Computed values

According to r2SCAN+U, cubic Cs₄Np₃O₁₂Pb (Im3̄m) has an atomic volume of 17.4 Å³/atom.

At the r²SCAN level, orthorhombic Ag₃Ga₃Mg₂ (Pmmm) shows an atomic volume of 17.4 Å³/atom.

According to r2SCAN+rVV10, orthorhombic Br₃CsHRb (Cmcm) has an atomic volume of 38.6 Å³/atom.

At the r²SCAN level, tetragonal AgBaGa₂Ir (P4/mmm) shows an atomic volume of 24.3 Å³/atom.

At the r²SCAN level, monoclinic HfNi₄P₄Zr₂ (Pm) shows an atomic volume of 14.6 Å³/atom.

According to r2SCAN+U, rhombohedral Mn₄O₈Zn (R3̄m) has an atomic volume of 11.3 Å³/atom.

At the r2SCAN+rVV10 level, monoclinic Cl₆K₃Np (P2₁/c) shows an atomic volume of 31.1 Å³/atom.

At the r²SCAN level, Mg4Pd3 (R-3) shows an atomic volume of 16.4 Å³/atom.

According to r²SCAN, hexagonal Au₄BaLa (P6/mmm) has an atomic volume of 26.5 Å³/atom.

At the r2SCAN+U level, orthorhombic F₁₁Pu₂Y (Ibam) shows an atomic volume of 16.6 Å³/atom.

According to r²SCAN, orthorhombic AgBa₄Ga₃ (Pmm2) has an atomic volume of 35.2 Å³/atom.

According to r²SCAN, La2Pt4Zn3In (P-4m2) has an atomic volume of 20.0 Å³/atom.

According to r²SCAN, Ca2RhIn3 (P63/mmc) has an atomic volume of 23.3 Å³/atom.

According to r²SCAN, orthorhombic C₂Fe₃Ta₆V₃ (Imm2) has an atomic volume of 13.7 Å³/atom.

At the r²SCAN level, trigonal Ba₅O₉Rh₂ (P321) shows an atomic volume of 16.4 Å³/atom.

According to r²SCAN, tetragonal GaIr₂Li₂SiTi₂ (P4̄m2) has an atomic volume of 13.6 Å³/atom.

At the r²SCAN level, monoclinic MgPt₃Si (Cm) shows an atomic volume of 16.6 Å³/atom.

Experimentally, HoPtSn (P-62m) has a volume of 21.00 Å³/atom (diffraction). According to r²SCAN, hexagonal HoPtSn (P6̄2m) has an atomic volume of 21.3 Å³/atom.

At the r²SCAN level, orthorhombic BaCa₂Zn₂ (Cmmm) shows an atomic volume of 33.5 Å³/atom.

At the r2SCAN+rVV10 level, hexagonal K₃S₂Te (P6̄2m) shows an atomic volume of 34.2 Å³/atom.

At the r²SCAN level, monoclinic O₆RuSr₂Zn (P2₁/c) shows an atomic volume of 12.2 Å³/atom.

At the r²SCAN level, Ca3NiGa3Si2 (P-62m) shows an atomic volume of 19.2 Å³/atom.

According to r2SCAN+rVV10, tetragonal AcPSe (I4mm) has an atomic volume of 27.2 Å³/atom.

At the r²SCAN level, tetragonal F₈K₃Np (I4/mmm) shows an atomic volume of 16.9 Å³/atom.